DFT results

- Ba2SrMgSe2S2 in P2/m, 2 + 2 superlattice: HSE12 computed VBM–CBM gap 3.0 eV
- Y₄AlGaSn₄ in No. 47, 1:1 superlattice: BLYP average DOS within approximately ±0.4 eV of the Fermi level 0.512 states/eV per atom
- Y2TaNbO8 in I-4, 1 + 1 superlattice: r2SCAN meta-GGA volume 12 Å³/atom
- Ta₄W₂TiAl in No. 123, 1:1 superlattice: PET-OMat-S (machine-learned potential) single-crystal elastic constant C44 58.98 GPa, Poisson's ratio (Voigt–Reuss–Hill average) 0.355, polycrystalline longitudinal elastic wave velocity vl 4.323 km s⁻¹, S-wave velocity of the polycrystalline material 2.047 km s⁻¹, θD from the mean sound velocity 265.6 K
- Ca2Ir3Pb in R-3m: r2SCAN meta-GGA (remark: doubtful: it includes the strain energy of another functional's geometry) E_f -0.3 eV/atom
- KRbCu₂C₄ in No. 123, 1:1 superlattice: HSE06 hybrid DFT volume 25 Å³/atom
- Ba₂FeRuO₆ in No. 225: DFT (PBEsol) E_f -2.0 eV/atom
- Ti in P6/mmm: DFT (PBEsol) volume 16 Å³/atom [experiment: Ti (P63/mmc): volume = 17.66 Å³/atom (diffraction)]
- Li₂TaNbFe₂Sn₂ in No. 115, 1:1 superlattice: r2SCAN meta-GGA volume 14 Å³/atom
- Ge in No. 96: HSE06+BSE median photon energy of the optical transitions 2.471 eV
- TaMoC₂ in No. 187, 1:1 superlattice: DFT (PBEsol) E_f -0.2 eV/atom
- InCrFCl₂ in No. 123: BEEF-vdW computed VBM–CBM gap 0.0 eV
- ZrVPt₄Ga₂ in No. 187, 1:1 superlattice: DFT (PBEsol) S-wave velocity of the polycrystalline material 1.980 km s⁻¹, θD from the mean sound velocity 263.6 K
- Pb₃NBi in No. 194: r2SCAN meta-GGA average DOS within approximately ±0.4 eV of the Fermi level 0.284 states/eV per atom
- HfSnTe₄ in No. 156, 2:2 superlattice: DFT (PBEsol) average DOS within approximately ±0.4 eV of the Fermi level 0.426 states/eV per atom
- Sc₂InS in No. 194: SevenNet-l3i5 (machine-learned potential) volume 21 Å³/atom
- AlInB4 in Pmma, 2 + 2 superlattice: LDA (VWN) computed VBM–CBM gap 0.0 eV
- YPtGe₂ in No. 63: r2SCAN meta-GGA E_f -0.9 eV/atom
- HfTiAg2 in P4mm, 1 + 1 superlattice: r2SCAN meta-GGA volume 18 Å³/atom
- Sc₄Ru₂LiCu in No. 129, 2:2 superlattice: DFT (PBEsol) volume 16 Å³/atom
- Bi2TaVO8 in I-4m2, 1 + 1 superlattice: SevenNet-0 (machine-learned potential) θD from the mean sound velocity 287.9 K
- CuAuS2F2 in P2/m, 1 + 1 superlattice: HISS+SOC average DOS within approximately ±0.4 eV of the Fermi level 0.364 states/eV per atom
- La₂ZrTiSiGe in No. 16, 2:2 superlattice: MACE-MPA-0 (machine-learned potential) volume 24 Å³/atom
- MoWB₄ in No. 166, 2:2 superlattice: SevenNet-l3i5 (machine-learned potential) incompressibility 329 GPa